Calculated properties

r²SCAN predicts that ordered Ta0.75Nb0.25N (C2, #5) has a hole effective mass (harmonic mean over directions) of 0.185 m_e and an enthalpy of mixing ΔH_mix from the I41md end members NbN and TaN of -2.665 meV/atom. PBE+D4 predicts that a neutral N interstitial in GaAl5N3As3 (P3m1) (48-atom cell, from the pure elements) (remark: doubtful: it includes the strain energy of another functional's geometry) has an E_form of 1.94 eV. When TiO2 (rutile, P42/mnm) is measured, the electron affinity is 4 eV. WC gives the (001) surface of rutile TiO2 (P42/mnm) (7.4 Å film) a CBM depth below vacuum of 4.19 eV. As measured, In (I4/mmm) has a volume of 26.02 Å³/atom (diffraction). PET-OMAD-S (machine-learned potential) gives bcc In a volume per atom of 25.8 Å^3/atom.